Calculated properties

DFT (LDA) run on Ge₃Ti (No. 139) finished: average volume per atom = 16.0 Å^3/atom
hybrid DFT (HSE06) run on Na3TaSe4 (I-42m) finished: average volume per atom = 32.6 Å^3/atom
DFT (PBEsol) run on AgMgZn₂ (No. 123) finished: average volume per atom = 15.9 Å^3/atom
vdW-DF2 run on AlO₄W (No. 65), -4.5% [001] uniaxial strain finished: average volume per atom = 10.4 Å^3/atom; vs experiment: unstrained AlO4W (C2/m): volume = 9.78 Å³/atom (diffraction)
PET-MAD-S 1.6 (machine-learned potential) run on AuCuIn₄ (No. 123), +1% isotropic strain within the (110) plane finished: average volume per atom = 22.5 Å^3/atom
DFT (r2SCAN) run on Li₂PRbS₂Se₂ (No. 42) finished: average volume per atom = 24.2 Å^3/atom
DFT (PBEsol) run on BaHfV2O8 (P-3m1), +1% biaxial strain in the (10-10) plane finished: average volume per atom = 16.5 Å^3/atom
SevenNet-l3i5 (machine-learned potential) run on Al₆AsP₂Sb₃ (No. 156) finished: average volume per atom = 25.7 Å^3/atom